Computed values

Formula	Space group	System	Method	Remark	Result	measured
tetragonal CdPbTe₂	P-4m2	-	GGA-PBE	-	cell volume per atom 42.5 A^3/atom	-
cubic YPdBi	F-43m	on the lattice of YNiBi	MACE-MPA-0 (machine-learned potential)	-	G_Hill 46.31 GPa; E_Hill 125.5 GPa; elastic stiffness constant C11 206.6 GPa; elastic stiffness constant C12 113.1 GPa; elastic stiffness constant C44 46.03 GPa; Poisson's ratio (Voigt–Reuss–Hill average) 0.355	-
cubic KCrH₃	Pm-3m	-	r²SCAN	doubtful	density of states N(E) averaged over approximately EF ± 0.2 eV 0.111 states/eV per atom; spin polarization ratio near the Fermi energy 100 %	-
In3NPAs	P3m1	+0.75% uniaxial strain along [0001]	GGA-PBE	-	cell volume per atom 23.8 A^3/atom	-
monoclinic Ti₄CN₃	C2/m	+0.8% uniaxial strain along [100]	GFN1-xTB (tight binding)	-	E_strain 0.601 meV/atom; uniaxial stress (tension positive) 2.344 GPa	-
ZrGe2SiO8	C2/m	-	LDA	-	effective mass of electrons 0.43 m_0	-
orthorhombic SnSi₂O₆	C222	on the lattice of GeSi2O6	GGA-PBEsol	-	calculated bandgap energy 3.37 eV	-
orthorhombic ordered Ba₀.₅Sr₀.₅ZrO₃	Pmm2	-	HSE06@PBE	-	calculated smallest direct gap 5.451 eV	-
orthorhombic ordered NaTa₀.₅Nb₀.₅O₃	Pmm2	at 3 GPa	WC	-	calculated bandgap energy 1.97 eV	-
rhombohedral ordered Ge₀.₅Sn₀.₅S₀.₅Se₀.₅	R3m	+2% biaxial strain in the (0001) plane, other dimensions held	LDA	-	calculated smallest direct gap 0.235 eV	-
Zr2PtCu	P4/mmm	-	LDA	doubtful: it includes the strain energy of another functional's geometry	formation energy from the elements -0.52 eV per atom	-
SnGeBi2Te5	R3m	-	rev-vdW-DF2	doubtful: the gap is so narrow that the bands may be inverted	directional harmonic mean hole mass ⟨1/mh*⟩⁻¹ 0.266 m_0	-
orthorhombic VWN₂	Amm2	+1.5% uniaxial strain along [001]	GGA-PBE	-	density of states N(E) averaged over approximately EF ± 0.2 eV 0.497 states/eV per atom	-
cubic Rb₂CrF₆	Fm-3m	+3% biaxial strain in the (001) plane	GGA-PBE	doubtful: the average over energy may be far from the value at the Fermi level itself, and can even change the other way	density of states N(E) averaged over approximately EF ± 0.2 eV 0.822 states/eV per atom	-
tetragonal RbAgO	P4/nmm	-	GGA-PBEsol	-	calculated smallest direct gap 0.721 eV	-
rhombohedral In₅Sn	R32	-	PET-MAD-S 1.6 (machine-learned potential)	-	cell volume per atom 26.3 A^3/atom	-
GaPO4	I-4	-	LDA	-	effective mass of electrons 1.01 m_0	-
YAs	Fm-3m	on the lattice of LaAs	WC	-	density of states N(E) averaged over approximately EF ± 0.2 eV 0.100 states/eV per atom	-
tetragonal KGdRu₂S₆	P4/mmm	-	PBEsol+U	doubtful	calculated bandgap energy 0.00 eV	-
fluorite CaF₂	-	-0.5% biaxial strain in the (001) plane	PET-MAD-S 1.6+D3(BJ) (machine-learned potential)	-	cell volume per atom 13.3 A^3/atom	unstrained CaF2 (Fm-3m): volume 13.59 Å³/atom (diffraction)
In3GaO6	R3	-1% biaxial strain in the (0001) plane	HSE06@PBE	-	calculated bandgap energy 3.02 eV	-
zinc-blende BeS	F-43m	-1% uniaxial strain along [001]	r²SCAN	-	calculated smallest direct gap 6.176 eV	-
tetragonal HfZr₂SnO₈	P-4m2	-	GGA-PBE	-	directional harmonic mean hole mass ⟨1/mh*⟩⁻¹ 1.510 m_0	-
D022 TiAl3	I4/mmm	-	GGA-PBE	-	unit cell dimension a 3.844 Å; unit cell dimension c 8.622 Å; mass per unit volume 3.358 g/cm3; nearest-neighbor distance averaged over all atoms 2.718 Å	a = 3.848 Å (tetragonal), density 3.4 g/cm³
SnSi2CGe2	I-4m2	-0.8% biaxial strain in the (001) plane	GGA-PBEsol	-	ε⊥ (normal to the (001) plane) 0.925 %	-
hexagonal Ta₆NbNi₆C₈	P6/m	-	GGA-PBE	-	unit cell dimension a 9.614 Å; unit cell dimension c 2.993 Å	-
monoclinic CoNi₃GeSi₃	Pm	-	GFN1-xTB (tight binding)	doubtful: it relaxed to a cell whose proportions differ from the given one's by over 8%	cell volume per atom 13.2 A^3/atom	-
orthorhombic Y₃In₄AlN₈	C222	+4.5% uniaxial strain along [100]	GGA-PBEsol	-	cell volume per atom 13.1 A^3/atom	-
half-Heusler ZrCoSb	F-43m	-	GGA-PBEsol	-	frequency of the lowest Γ-point optical mode (negative values denote imaginary frequencies) 207.9 cm-1; mean electronic dielectric constant ε∞ 18.21; zero-frequency electronic refractive index (directional average) 4.268; optical anisotropy Δn (ne − no) 0.000	-
Nb2ZrPdSi4	Pm	on the lattice of Nb2TiPdSi4	GGA-PBEsol	-	nearest-neighbor distance averaged over all atoms 2.518 Å; mean distance d_avg of the 11 nearest atoms from the Zr site 2.753 Å	-
hexagonal Li₈SnO₆	P6₃cm	-	rigid-ion Morse (force field)	-	bulk modulus B 102 GPa	-
CuPbO₂	-	ultrathin sheet	GGA-PBEsol	doubtful	E_vac − EF 3.97 eV	-